DFT results

- Ge2Te2Se [Cmc2_1]: r2SCAN+rVV10 (remark: has imaginary modes; without LO-TO splitting) highest phonon wavenumber at q = 0 (without LO–TO splitting) 193 cm-1
- MnSnO3 [R3c]: r2SCAN+U (remark: without LO-TO splitting) highest phonon wavenumber at q = 0 (without LO–TO splitting) 694 cm-1
- Tl2VBr2Cl4 [C2/m]: r2SCAN+U+rVV10 (remark: without LO-TO splitting) highest phonon wavenumber at q = 0 (without LO–TO splitting) 339 cm-1
- Rb2In2B2P4O16(OH)2 [P-1]: DFT-r2SCAN (remark: without LO-TO splitting) highest phonon wavenumber at q = 0 (without LO–TO splitting) 3668 cm-1
- Ba2SrZr2O7 [I4/mmm]: DFT-r2SCAN (remark: has imaginary modes; without LO-TO splitting) highest phonon wavenumber at q = 0 (without LO–TO splitting) 724 cm-1
- BiGaTeO6 [P-31c]: DFT-r2SCAN (remark: without LO-TO splitting) highest phonon wavenumber at q = 0 (without LO–TO splitting) 721 cm-1
- CaHAsO4·2H2O [Cc]: r2SCAN+rVV10 (remark: without LO-TO splitting) highest phonon wavenumber at q = 0 (without LO–TO splitting) 3576 cm-1
- Al4TiO8 [C2/m]: DFT-r2SCAN (remark: without LO-TO splitting) highest phonon wavenumber at q = 0 (without LO–TO splitting) 895 cm-1
- ZnMn(CO3)2 [R-3]: r2SCAN+U (remark: without LO-TO splitting) highest phonon wavenumber at q = 0 (without LO–TO splitting) 1420 cm-1
- KYHP3O10 [P-1]: DFT-r2SCAN (remark: without LO-TO splitting) highest phonon wavenumber at q = 0 (without LO–TO splitting) 2764 cm-1
- Rb2PtC2 [P-3m1]: DFT-r2SCAN (remark: without LO-TO splitting) highest phonon wavenumber at q = 0 (without LO–TO splitting) 1842 cm-1 [experiment: highest zone-centre phonon = 1833 cm⁻¹ (powder, Raman)]
- Cr3SnS8 [R-3m]: DFT-r2SCAN (remark: has imaginary modes; without LO-TO splitting) highest phonon wavenumber at q = 0 (without LO–TO splitting) 329 cm-1
- InNb2O6 [C2/m]: DFT-r2SCAN (remark: has imaginary modes; without LO-TO splitting) highest phonon wavenumber at q = 0 (without LO–TO splitting) 705 cm-1
- M-type hexaferrite SrFe12O19: r2SCAN+U (remark: without LO-TO splitting) highest phonon wavenumber at q = 0 (without LO–TO splitting) 730 cm-1 [experiment: SrFe12O19 (hexagonal M-type hexaferrite, P63/mmc): highest zone-centre phonon = 734 cm⁻¹ (film, 300 K, Raman)]
- Ca4CoO6 [R-3c]: r2SCAN+U (remark: without LO-TO splitting) highest phonon wavenumber at q = 0 (without LO–TO splitting) 585 cm-1
- CoIn3 [P4_2/mnm]: DFT-r2SCAN (remark: without LO-TO splitting) highest phonon wavenumber at q = 0 (without LO–TO splitting) 245 cm-1
- LaSiO3F [P-62c]: DFT-r2SCAN (remark: without LO-TO splitting) highest phonon wavenumber at q = 0 (without LO–TO splitting) 1145 cm-1
- SrZnTeO5 [C2/c]: DFT-r2SCAN (remark: without LO-TO splitting) highest phonon wavenumber at q = 0 (without LO–TO splitting) 792 cm-1
- AgInS2 [R-3m]: DFT-r2SCAN (remark: without LO-TO splitting) highest phonon wavenumber at q = 0 (without LO–TO splitting) 377 cm-1
- Ba3Y2TcO9 [P-3m1]: DFT-r2SCAN (remark: has imaginary modes; without LO-TO splitting) highest phonon wavenumber at q = 0 (without LO–TO splitting) 773 cm-1
- hexagonal Nd(OH)3: DFT-r2SCAN (remark: without LO-TO splitting) highest phonon wavenumber at q = 0 (without LO–TO splitting) 3800 cm-1
- NaLa(CO3)2 [Pmc2_1]: DFT-r2SCAN (remark: without LO-TO splitting) highest phonon wavenumber at q = 0 (without LO–TO splitting) 1504 cm-1
- Ba2Ca2As2O [I4/mmm]: r2SCAN+rVV10 (remark: without LO-TO splitting) highest phonon wavenumber at q = 0 (without LO–TO splitting) 335 cm-1
- SrBi2Al2O7 [R32]: DFT-r2SCAN (remark: without LO-TO splitting) highest phonon wavenumber at q = 0 (without LO–TO splitting) 926 cm-1
- Mn2Ru(CN)6 [P-31m]: DFT-r2SCAN (remark: without LO-TO splitting) highest phonon wavenumber at q = 0 (without LO–TO splitting) 2151 cm-1
- CsPrS2 [R-3m]: r2SCAN+rVV10 (remark: without LO-TO splitting) highest phonon wavenumber at q = 0 (without LO–TO splitting) 260 cm-1
- K3WO(SH)S3 [Pmn2_1]: r2SCAN+rVV10 (remark: without LO-TO splitting) highest phonon wavenumber at q = 0 (without LO–TO splitting) 2634 cm-1
- Ba4CaCu3O9 [Pm-3n]: DFT-r2SCAN (remark: without LO-TO splitting) highest phonon wavenumber at q = 0 (without LO–TO splitting) 707 cm-1
- Sr2BiGaO6 [I4/m]: DFT-r2SCAN (remark: has imaginary modes; without LO-TO splitting) highest phonon wavenumber at q = 0 (without LO–TO splitting) 698 cm-1
- C10H12FeN6O2PdS4 [P-1]: r2SCAN+rVV10 (remark: without LO-TO splitting) highest phonon wavenumber at q = 0 (without LO–TO splitting) 3184 cm-1
- MgGaAlTe2Se2 [P1]: r2SCAN+rVV10 (remark: without LO-TO splitting) highest phonon wavenumber at q = 0 (without LO–TO splitting) 349 cm-1
- chalcopyrite AgInTe2: r2SCAN+rVV10 (remark: without LO-TO splitting) highest phonon wavenumber at q = 0 (without LO–TO splitting) 168 cm-1 [experiment: highest zone-centre phonon = 168 cm⁻¹ (far-infrared reflectivity)]